Computed values

Q: What does vdW-DF-C09 give for CaYNi2As2 (No. 164)?
A: The calculated electronic band gap is 0.0 eV.

Q: What does hybrid DFT (HSE06) give for BaCF (No. 12) (+2.4% biaxial strain parallel to (001))?
A: The calculated electronic band gap is 4.5 eV.

When ZnV2O6 (C2/m) is measured, the band gap is 2.09 eV (powder, diffuse reflectance).
Q: What does OFR2 give for zinc metavanadate (No. 38)?
A: The calculated electronic band gap is 1.6 eV.

Task: estimate the DFT (r2SCAN) result for Ba3SrGe2S8 (No. 6) (lattice fixed to that of Ba3SrGe2Se8).
Answer: calculated electronic band gap 2.9 eV

Task: estimate the DFT (r2SCAN) result for InAl4P4As (No. 160) (uniaxially strained by -2% along [1-100]).
Answer: calculated electronic band gap 1.3 eV

Q: What does hybrid DFT (HSE06) give for Hg2Zn2Se3Te (No. 6) (lattice fixed to that of Cd2Zn2Se3Te)?
A: The calculated electronic band gap is 0.8 eV.

Q: What does hybrid DFT (HSE06) give for MgHfGa2 (No. 123)?
A: The calculated electronic band gap is 0.0 eV.

As measured, GaP0.75As0.25 (alloy, F-43m) has a band gap of 2.12 eV (300 K, indirect, single-crystal epitaxial film, optical measurement).
Q: What does PBEsol+D3(BJ) give for Ga4P3As (P3m1) (-0.5% biaxial strain in the (11-20) plane)?
A: The calculated electronic band gap is 0.9 eV.